First-principles data

Cu2CoGaSe4 (No. 121) | HSE06 | calculated band gap: 0.00 eV
rhombohedral LiNbO3 (No. 161), shear strain of +6.75% between the [0001] and [11-20] directions | PBEsol | calculated band gap: 3.43 eV [measured: unstrained LiNbO3 (R3c): band gap 3.88 eV (UV absorption edge)]
TiNiGe (No. 189), +1.6% biaxial strain in (10-10), no Poisson relaxation | optPBE-vdW | calculated band gap: 0.00 eV
ordered Cu2HfTe2.5S0.5 (No. 8) | HSE06 | calculated band gap: 0.83 eV
C16H10HgN4O2 (No. 2), 3 GPa | HSE06+D3(BJ) | calculated band gap: 2.32 eV
NaLiSc2S4 (P3m1), -3% biaxial strain in the (0001) plane | HSE06 | calculated band gap: 2.23 eV
NbPd (P4/nmm) | rev-vdW-DF2 | calculated band gap: 0.00 eV
ordered MgTe0.25Se0.25S2.5 (No. 2), 2 GPa | HSE06 | calculated band gap: 0.00 eV
PdCr2Te4 (No. 12) | r2SCAN (remark: not the ground state) | calculated band gap: 0.00 eV
ordered AlSb0.6As0.4 (No. 5) | TASK | calculated band gap: 2.11 eV
Cu3TeS3F (No. 160) | HSE06 | calculated band gap: 1.69 eV
C8H5ClN4 (No. 2) | DSH+SOC | calculated band gap: 5.25 eV
Ti2MoGe6 (No. 21), under biaxial strain of -1% in the (001) plane | HSE06 | calculated band gap: 0.00 eV
MgTiN2 (No. 156) | HSE06 | calculated band gap: 2.63 eV
CoNi2Ga (No. 123), under biaxial strain of -3% in the (001) plane | r²SCAN+SOC | calculated band gap: 0.00 eV
Ti2FePtNi4Pd4 (No. 1) | PBEsol | calculated band gap: 0.00 eV